DFT results

r²SCAN run on SnCa2O4 [Pbam] finished: calculated least direct gap = 3.51 eV; vs expt.: band gap 5.05 eV
r²SCAN run on Ti7O11N2 [C2/m] (remark: no self-trapped carrier was found) finished: electron self-trapping energy = 0.00 eV
r²SCAN run on (010)-oriented Ru3TiO8 surface [Immm] finished: adsorption energy of H2O by r2SCAN = -1.28 eV, adsorption energy of NH3 by r2SCAN = -1.82 eV, adsorption energy of H2O less that of NH3 by r2SCAN = 0.55 eV
LDA run on (40-3)-oriented ZnAu5 surface [C2/m] finished: surface energy = 1.14 J/m²
r²SCAN run on W8N12H [Cm], non-spin-polarized finished: volume = 10.4 Å³ per atom
r2SCAN0 run on ThB2O5 [C2/c] finished: magnetic moment = 0.00 μB per atom
r²SCAN run on AlCsGeO4 [Pma2], neutral oxygen monovacancy, under oxygen-rich conditions finished: formation energy = 3.63 eV
the study of doping limits (r2SCAN+rVV10, against HSE06's band edges) run on PtSr2O3 [Imm2] finished: p-type doping limit above the valence-band top = -1.49 eV, n-type doping limit below the conduction-band bottom = 0.95 eV
r²SCAN run on ZnGa2P2S [Pmn21] finished: formation energy = -0.66 eV per atom
r²SCAN run on (100)-oriented Be2V3Si surface [Cmcm] finished: surface energy = 3.16 J/m²
r²SCAN run on PtCo4B3 [I4/mcm] finished: formation energy = -0.04 eV per atom
r²SCAN run on TiSi2O6 [Cc] finished: volume = 14.5 Å³ per atom
r²SCAN run on Nb2TaC3 [I4/mmm] finished: volume = 11.2 Å³ per atom
the study of adsorption in HSE06+D4 (starting from r2SCAN's structures) run on AgCuZnSiS4 [Pna21], (100) surface finished: adsorption energy of CO by HSE06+D4 = -0.56 eV
r2SCAN+rVV10 run on W8Hf3Na3N16 [P-3m1] finished: shear modulus = 124 GPa, Young's modulus = 308 GPa
r²SCAN run on Tc2WTi [Fm-3m] finished: formation energy = -0.45 eV per atom
r2SCAN+rVV10 run on zinc-blende BP [F-43m] finished: volume = 11.6 Å³ per atom; vs expt.: volume 11.68 Å³/atom (diffraction)
r²SCAN run on Ta2Ba3O7 [I4/mmm] finished: shear modulus = 71 GPa, Young's modulus = 183 GPa
r²SCAN run on GaZn2CuTe4 [Pmn2_1] finished: bulk modulus = 52 GPa
r²SCAN run on BiBaCsTeO6 [P4/nmm] finished: volume = 16.2 Å³ per atom
r²SCAN run on (01-15)-oriented WSnNaCs4O3F9 surface [R3m] finished: surface energy = 0.23 J/m²
the study of adsorption in HSE06 (starting from r2SCAN+rVV10's structures) run on (001)-oriented αII-VO5P surface finished: adsorption energy of CO by HSE06 = -0.04 eV
HSE06 run on CaSiO3 [C2/c] finished: calculated least direct gap = 6.59 eV
HSE06 run on hafnon (HfSiO4) finished: calculated least direct gap = 7.63 eV